| formula | space group | observed | theory | result |
|---|---|---|---|---|
| Ga3OBr5 | P-1, triclinic | - | HSE06 | computed band gap 4.12 eV |
| CsRbCdSiSe4 | C2/c, monoclinic | - | r2SCAN+rVV10 | r2SCAN phonon thermal conductivity in the a direction at room temperature from Boltzmann transport theory 0.41 W m-1 K-1; lattice thermal conductivity along the b axis at room temperature (BTE, r2SCAN) 0.41 W m-1 K-1; lattice thermal conductivity along [001] at room temperature obtained by solving the BTE with r2SCAN force constants 0.28 W m-1 K-1; phonon mean free path at 50% cumulative lattice thermal conductivity at room temperature (BTE, r2SCAN) 23.0 nm; isotopically pure average lattice thermal conductivity at room temperature (r2SCAN, BTE) 0.37 W m-1 K-1; relative weight of four-phonon processes in the scattering of heat-conducting phonons at room temperature (r2SCAN Boltzmann transport) 14.5 % |
| CuTaO3 | R-3c | - | r2SCAN+rVV10 | magnetic moment per atom 0.00 Bohr magnetons per atom |
| orthorhombic perovskite LaGaO3 | - | density = 7.208 g/cm³ (perovskite, from unit-cell volume) | r²SCAN | density 7.21 g/cm³; formation energy with respect to competing phases -16 meV atom⁻¹; E_coh 6.02 eV atom⁻¹ |
| Pb3Ga4Al6HfO20 | C2/m, monoclinic | - | HSE06 | computed lowest direct bandgap 4.41 eV |
| tetragonal YOF | P4/nmm, tetragonal | YOF (R-3m): volume = 13.10 Å³/atom (diffraction) | r²SCAN | atomic volume 13.3 Å³ per atom |
| Ba3AgHgSb3 | P-6, hexagonal | - | r²SCAN | modulus of elasticity in shear 20 GPa; Young's modulus E 50 GPa |
| Pd5Au2O8 | P2_1/c, monoclinic | - | PBEsol | atomic volume 13.0 Å³ per atom |